Compound	Space group	System	experimental value	Functional	Remark	Result
MoCrTaC3	P3m1	(0001) in-plane biaxial strain of +2%	-	DFT (PBE)	-	out-of-plane strain ε⊥ for the (0001) orientation -1.818 %
double perovskite BiCuCs2Cl6	Fm-3m	at 8 GPa	-	PBE+D3	-	average volume per atom 25.2 Å³ per atom
magnesium aluminum oxide	Imma	-	-	r2SCAN+D4	-	frequency of the lowest Γ-point optical mode (negative values denote imaginary frequencies) 240.9 cm-1
hexagonal close-packed magnesium metal	-	-	band gap 0 eV (hex, a metal, no gap)	RPBE	-	calculated bandgap energy 0.00 eV
Ca2ZrHfO6	P4/mmm	-	-	HSEsol	-	calculated direct gap Eg,dir 5.339 eV
SnIn2NiO6	P-6m2	-	-	optB88-vdW	-	formation enthalpy -1.45 eV per atom
SiGe5P8	Pm	-	-	DFT (PBEsol)	-	average volume per atom 22.2 Å³ per atom
K2SrSnCl6	P4/mmm	-	-	DFT (PBE)	-	average volume per atom 35.7 Å³ per atom
hcp niobium metal	-	-	-	optB88-vdW	-	D(E) averaged from about 0.2 eV below to about 0.2 eV above EF 1.443 states/eV per atom; average Fermi velocity 4.524 10⁵ m/s; E − E_bcc 291.7 meV atom⁻¹
Ni2Pt3Co2Pd	P4mm	-	-	RPBE	-	magnetic moment 0.85 μ_B/atom
Mg2CdZnO4	P3m1	-2% biaxial strain in the (11-20) plane	-	HSE06@PBE	-	calculated direct gap Eg,dir 2.411 eV
Pt2Si	I4/mmm	-1% biaxial strain in the (001) plane	unstrained Pt2Si (I4/mmm): volume 15.49 Å³/atom (diffraction)	PET-OMAD-S (machine-learned potential)	-	average volume per atom 15.2 Å³ per atom
ordered Sc0.25Ga0.5Al0.25N	P3m1	-	-	DFT (PBE)	-	average volume per atom 12.2 Å³ per atom
FeNiB2	Pmn21	+2.4% biaxial strain in the (001) plane	-	DFT-LDA	doubtful	D(E) averaged from about 0.2 eV below to about 0.2 eV above EF 0.416 states/eV per atom
Ba2TiPbO6	Amm2	-	-	DFT (PBEsol)	doubtful	hole conductivity effective mass (directional harmonic mean) 0.909 m_e
CaZrO2Se	P4/mmm	-	-	DFT (PBE)	-	CBM effective mass 0.45 m_e